With DFT (PBE), we obtain for a (1 1 0)-oriented surface of WHf (space group Pm-3m) (thickness t = 7.0 Å) an electron work function of 4.58 eV.
With PW91, we obtain for the (010) surface of Y3Ru (space group Pnma) (9.1 Å film) an electron work function of 1.88 eV.
With DFT (PBEsol), we obtain for a (1 0 0)-oriented surface of CoCuLaGe2 (space group I-4m2) (thickness t = 6.2 Å) an electron work function of 3.74 eV.
Calculations on a freestanding sheet of MoNbS4 (space group Cm) (layer count 2) with PBE+D3(BJ) (remark: doubtful) yield an electron work function of 5.83 eV.
Calculations on a (1 0 0)-oriented surface of Cu3KS2 (space group C2/m) (thickness t = 6.6 Å) with DFT (PBEsol) yield an electron work function of 3.36 eV.
With r2SCAN meta-GGA, we obtain for a (0001)-oriented surface of SnCu3 (space group P6_3/mmc) (thickness t = 6.4 Å) an electron work function of 4.62 eV.
Calculations on the (110) surface of WGeSi (space group I4mm) (11.6 Å film) with r2SCAN+D3(BJ)-ATM yield an electron work function of 4.26 eV.
Calculations on a (0001)-oriented surface of Co2Fe (space group P-3m1) (thickness t = 18.2 Å) with PBE+D2 yield an electron work function of 5.07 eV.
With RPBE, we obtain for a (0 1 0)-oriented surface of CuNa2O2 (space group Immm) (thickness t = 9.1 Å) (remark: doubtful) an electron work function of 2.31 eV.
With r2SCAN meta-GGA, we obtain for a (0 0 1)-oriented surface of rutile RuO2 (thickness t = 7.7 Å) an electron work function of 4.35 eV. Measurements on RuO2 (tetragonal, P42/mnm) find a work function of 5.2 eV.
With DFT (PBEsol), we obtain for a (11-20)-oriented surface of CrSe (space group P6_3/mmc) (thickness t = 7.4 Å) (remark: not the ground state) an electron work function of 4.33 eV.
With DFT (PBE), we obtain for the (110) surface of NiH (space group Fm-3m) (15.8 Å film) an electron work function of 4.46 eV.
With DFT (PBE), we obtain for a (0001)-oriented surface of omega-phase Ti (thickness t = 13.2 Å) an electron work function of 3.63 eV. Experimentally, Ti (P63/mmc) has a work function of 4.45 eV ((0001) face).
With DFT (PBEsol), we obtain for the (110) surface of RuIrCo3 (space group I4mm) (7.4 Å film) an electron work function of 5.08 eV.
With DFT (PBE), we obtain for a (0 1 0)-oriented surface of CoFe (space group Cmmm) (thickness t = 16.2 Å) an electron work function of 4.86 eV.
Calculations on a (11-20)-oriented surface of RuW (space group R-3m) (thickness t = 8.3 Å) with r2SCAN+SOC yield an electron work function of 4.27 eV.
Calculations on the (10-10) surface of Re3Co (space group P63/mmc) (13.8 Å film) with DFT (PBEsol) yield an electron work function of 4.85 eV.
With DFT (PBE), we obtain for a (11-20)-oriented surface of CSi3 (space group P3m1) (thickness t = 5.1 Å) an electron work function of 5.12 eV.
With DFT (PBE), we obtain for a (0 0 1)-oriented surface of VO2(R) (thickness t = 5.7 Å) an electron work function of 4.86 eV. In the lab, VO2 (P21/c) shows a work function of 4.81 eV.
With DFT (PBE), we obtain for a (1 0 0)-oriented surface of Ti3CN2 (space group P2_1/m) (thickness t = 10.5 Å) an electron work function of 3.86 eV.
With DFT (PBE), we obtain for a (1 0 0)-oriented surface of PtTiSi2 (space group Pmn2_1) (thickness t = 8.0 Å) an electron work function of 4.38 eV.
Calculations on a (11-20)-oriented surface of Sn4C3Ge (space group R3m) (thickness t = 5.7 Å) with PBE+D3(BJ) (remark: doubtful) yield an electron work function of 4.40 eV.
With PBE+D3(BJ), we obtain for the (11-20) surface of Ga2TeSe (space group R-3m) (4.0 Å film) an electron work function of 4.87 eV.
With DFT (PBE), we obtain for an indium dopant on a tantalum site in a sheet of TaS2 (dopant: In, 25%) (remark: doubtful: differences from other cells or methods may come from unequal k-meshes, smearings or other settings) an electron work function of 5.24 eV.